## zinc-blende cadmium sulfide
PBEsol results
mean lattice thermal conductivity at 300 K: 15.71 W/(m K)
mean lattice thermal conductivity at 300 K with a single isotope of each element: 16.61 W/(m K)
expt.: CdS (P63mc): thermal conductivity = 15.91 W/(m K) (298 K)

## In3AlP3As [Amm2]
PET-MAD-S 1.6 (machine-learned potential) results
mean lattice thermal conductivity at 300 K: 27.75 W/(m K)
mean lattice thermal conductivity at 300 K with a single isotope of each element: 27.85 W/(m K)

## zinc-blende aluminum antimonide
PET-OMat-S (machine-learned potential) results
mean lattice thermal conductivity at 300 K: 39.47 W/(m K)
mean lattice thermal conductivity at 300 K with a single isotope of each element: 40.57 W/(m K)
expt.: thermal conductivity = 0.57 W/(cm K) (300 K, lattice part)

## kesterite Cu2ZnSnSe4 [I-4], +1% biaxial strain in the (001) plane
PET-MAD-S 1.6 (machine-learned potential) results
mean lattice thermal conductivity at 300 K: 5.123 W/(m K)
lattice thermal conductivity across the c axis at 300 K: 5.129 W/(m K)
lattice thermal conductivity along the c axis at 300 K: 5.111 W/(m K)
mean lattice thermal conductivity at 300 K with a single isotope of each element: 5.171 W/(m K)
expt.: unstrained Cu2ZnSnSe4 (I-4): thermal conductivity = 3.3 W/(m K) (300 K), thermal conductivity = 3.2 W/(m K)